Calculated properties

Task: estimate the LDA result for Ti3C2Si (space group P63/mmc, no. 194) (+0.8% (0001) biaxial strain).
Answer: density of states within about 0.4 eV of the Fermi level 0.295 states/eV per atom, energy relative to the unstrained cell 1.948 meV/atom and mean in-plane stress, positive in tension 3.449 GPa

Q: What does PBE+D3(BJ) give for trigonal Te (space group P3121, no. 152) (remark: doubtful)?
A: The elastic constant C44 is 47.62 GPa and the Poisson's ratio (Hill average) is 0.230.
When Te (P3121) is measured, the C44 is 31.8 GPa (single crystal) and the Poisson's ratio is 0.33 (hexagonal).

Q: What does PBE give for SrTiO3 (space group R3m)?
A: The transverse speed of sound in a polycrystal is 3.372 km/s and the elastic Debye temperature is 486.0 K.
Experiment gives SrTiO3 (Pm-3m) a Debye temperature of 433 K (oxygen-deficient, n-type). Experiment gives SrTiO3 (perovskite structure, Pm-3m) a transverse speed of sound of 4.78 km/s (polycrystal).

Q: What does PBEsol give for ordered CdSe0.5Te0.5 (space group R-3m, no. 166) ([1-100], [0001] shear strain component = +1.5%)?
A: The density of states within about 0.2 eV of the Fermi level is 0.324 states/eV per atom, the mean Fermi velocity is 4.689 10⁵ m/s, the energy relative to the unstrained cell is 0.586 meV/atom and the shear stress is 0.501 GPa.

Task: estimate the r²SCAN+rVV10 result for ordered W0.25Mo0.75Te2 (space group Pm, no. 6) (+2% [010] uniaxial strain, lateral dimensions fixed).
Answer: theoretical band gap 0.00 eV

Q: What does PBEsol give for orthorhombic MgSiN2 (space group Pna21, no. 33) (+1.2% uniaxial strain parallel to [010])?
A: The longest distance from N to its first shell of neighbours is 1.763 Å and the mean transverse strain is -0.413 %.

Q: What does SCAN give for TaNbAsP (space group Imm2)?
A: The volume is 16.4 Å³/atom.

Q: What does rVV10 give for GaAs (space group I4mm, no. 107) (P = 1.5 GPa) (remark: without LO-TO splitting)?
A: The highest zone-center phonon is 216 cm-1.
Measurements on GaAs (F-43m) at ambient pressure find a highest zone-centre phonon of 269.1 cm⁻¹ (polycrystal, 295 K, micro-Raman).

Task: estimate the PET-OMat-S (machine-learned potential) result for ordered Ta0.5Nb0.5As (space group Imm2, no. 44) (-1% (001) biaxial strain) (remark: without LO-TO splitting).
Answer: highest zone-center phonon 277 cm-1

Q: What does PBEsol give for GeSiN2O (space group P21) (+1% uniaxial strain along [010])?
A: The mean transverse strain is -0.086 %.

Q: What does PBE give for Cu2InGaO4 (space group P-3m1) (remark: doubtful)?
A: The hole mass (harmonic mean over directions) is 3.244 m_e.

Q: What does PBE give for Ti2ZrHfO8 (space group C2/m, no. 12) (remark: doubtful)?
A: The electron effective mass is 0.95 m_e.

Q: What does LDA give for FeNi2 (space group Fmmm)?
A: The magnetic moment is 1.31 μB/atom.
In the lab, FeNi2 (alloy, Fm-3m) shows a saturation moment per atom of 1.444 μB (2 K, SQUID).

Task: estimate the PBE result for NbLaS4 (space group Cm, no. 8) (remark: doubtful: it includes the strain energy of another functional's geometry).
Answer: formation energy -1.19 eV/atom

Q: What does PBEsol give for rock-salt BaSe (remark: without LO-TO splitting)?
A: The highest zone-center phonon is 109 cm-1.
Experiment gives BaSe (Fm-3m) a highest zone-centre phonon of 100 cm⁻¹ (infrared reflection TO mode).

Q: What does PBE give for Pt (space group Fm-3m, no. 225)?
A: The bulk modulus is 249 GPa.
When Pt (Fm-3m) is measured, the bulk modulus is 278.3 GPa (298 K, isothermal).

Q: What does PBE give for Sn2In3Pt3 (space group Pmm2, no. 25) (-0.5% (100) biaxial strain) (remark: doubtful: the k-mesh, or the interpolation on it, may be too coarse)?
A: The longest distance from In to its first shell of neighbours is 3.204 Å and the strain normal to the (100) plane is 0.538 %.

Q: What does revPBE+D3(BJ) give for InNaSe2 (space group R-3m, no. 166) (-1.2% uniaxial strain parallel to [1-100])?
A: The lowest optical phonon at the zone centre (negative if imaginary) is 101.6 cm⁻¹.

Q: What does rVV10 give for ordered Sn0.5Ge0.5O (space group P4/nmm, no. 129) (+1.5% (001) biaxial strain) (remark: doubtful)?
A: The lowest optical phonon at the zone centre (negative if imaginary) is -108.5 cm⁻¹.

Task: estimate the PBEsol result for Mo2IrCo (space group P3m1) (+0.5% biaxial strain in the (0001) plane).
Answer: volume 14.0 Å³/atom

Q: What does BLYP give for GeO2 (space group I-4m2, no. 119) (+2% (100) biaxial strain)?
A: The theoretical band gap is 3.36 eV.
Measurements on unstrained GeO2 (rutile, P42/mnm) find a band gap of 4.68 eV (10 K, optical absorption).

Task: estimate the PBE result for zinc-blende CdO.
Answer: shear modulus (Hill average) 18.10 GPa, Young's modulus (Hill average) 51.03 GPa, elastic constant C11 104.3 GPa, elastic constant C12 88.56 GPa and elastic constant C44 31.25 GPa

Q: What does r²SCAN give for NiMnSe2 (space group P-3m1, no. 164) (lattice parameters set to FeNiSe2 values) (remark: doubtful)?
A: The density of states within about 0.2 eV of the Fermi level is 0.277 states/eV per atom, the mean Fermi velocity is 3.833 10⁵ m/s, the spin polarisation near the Fermi level is 62.42 % and the largest spin moment on one atom is 3.666 μB.

Task: estimate the SevenNet-l3i5 (machine-learned potential) result for Fe2Sc2N3Cl3 (space group P-6m2, no. 187) (remark: not the ground state).
Answer: lowest optical phonon at the zone centre (negative if imaginary) -227.8 cm⁻¹

Q: What does PET-OMAD-S (machine-learned potential) give for Ru3O (space group P-31c, no. 163)?
A: The lowest optical phonon at the zone centre (negative if imaginary) is 51.77 cm⁻¹.

Q: What does MACE-MPA-0 (machine-learned potential) give for InAgAuPd (space group F-43m, no. 216) (+1.5% (111) biaxial strain)?
A: The energy relative to the unstrained cell is 4.411 meV/atom and the mean in-plane stress, positive in tension is 2.545 GPa.

Q: What does MACE-MPA-0+D3(BJ) (machine-learned potential) give for Ga2MnO4 (space group Fd-3m, no. 227) (-1.5% uniaxial strain parallel to [110])?
A: The volume is 11.1 Å³/atom.

Q: What does RPBE give for Sc3PbC (space group Pm-3m)?
A: The theoretical band gap is 0.00 eV.

Q: What does mBJ give for ZnCdMg2O4 (space group R-3m, no. 166)?
A: The electron effective mass is 0.42 m_e.

Task: estimate the PBE+rVV10L result for VC (space group P-6m2).
Answer: magnetic moment 0.34 μB/atom

Task: estimate the r²SCAN result for ZnMgAsCl (space group P3m1, no. 156) (P = 3 GPa).
Answer: change in volume -14.22 %

Q: What does HSE06@PBE give for cubic AlLaO3 ((111) plane strained biaxially by +2.4%, remaining dimensions unchanged)?
A: The theoretical band gap is 5.03 eV.
When unstrained AlLaO3 (perovskite, R-3c) is measured, the band gap is 5.6 eV.